Calculated properties

formula & space group & system & method & remark & calculated VBM–CBM gap [eV] & experimental value \\
\hline
CuNbF$_6$ & P312, #149 & - & r²SCAN & - & 0.85 & - \\
Na2PbF6 & P-31m & - & HSE & - & 5.35 & - \\
CdP$_2$H$_6$I$_2$ & Imma, #74 & - & r²SCAN+rVV10 & - & 3.00 & - \\
TlBiO$_2$ & P2/c, #13 & - & DD-r²SCANH with spin-orbit coupling & - & 2.04 & - \\
B2 CsBr & - & - & an optimally tuned hybrid with spin-orbit coupling & - & 7.41 & band gap 7.3 eV (CsCl type, mostly low-temperature values) \\
LaNi4Cu & P-6m2 & - & r²SCAN & - & 0.00 & LaNi4Cu (Haucke compound, P6/mmm): band gap 0 eV (a metal, no gap) \\
CsH & Cmcm, #63 & - & HSE & - & 3.46 & CsH (Fm-3m): band gap 4.4 eV (at zero pressure) \\
Cu$_2$HfBr$_6$ & R-3, #148 & - & HSE & - & 3.03 & - \\
CdRh$_2$S$_4$ & Fd-3m, #227 & - & r²SCAN+rVV10 & - & 1.06 & - \\
Ti$_2$SnH$_3$ & P4/nmm, #129 & - & r²SCAN & - & 0.00 & - \\
Sc$_2$Ir$_2$B$_8$H & Pm, #6 & spin polarisation off & r²SCAN & - & 0.00 & - \\
Tl$_2$Cu$_2$GeS$_4$ & Pccm, #49 & - & HSE06+D3 & - & 1.09 & - \\
CsYRu4As4 & P4/mmm & - & GGA-PBE & - & 0.00 & - \\
Li$_2$HfTeO$_6$ & R3, #146 & - & r²SCAN & - & 3.96 & band gap 3.98 eV (powder) \\
CoIrZnGa & F-43m, #216 & - & r²SCAN & - & 0.00 & - \\
apatite-type Pb$_5$V$_3$O$_{12}$Cl & - & - & HSE & - & 3.79 & band gap 2.99 eV (powder, diffuse reflectance) \\
ScPSe & Pnma, #62 & - & HSE & - & 0.00 & - \\
RbAcMo$_2$O$_8$ & I4/m, #87 & - & HSE & - & 5.19 & - \\
NdThP$_3$Se & P2$_1$/m, #11 & - & HSE & 4f levels left out & 0.19 & - \\
Mg$_2$AlTeI$_5$ & Cm, #8 & - & r²SCAN+rVV10 & - & 2.89 & - \\
LiNO3 & R-3c & - & HSE & - & 5.11 & - \\
CaAcTeI3 & P21/m & - & r²SCAN+rVV10 & - & 2.00 & - \\
USi$_3$ & Pm-3m, #221 & - & r²SCAN & - & 0.00 & band gap 0 eV (cubic, metallic, no gap) \\
LaRhGe2 & Cmcm & - & r²SCAN & - & 0.00 & - \\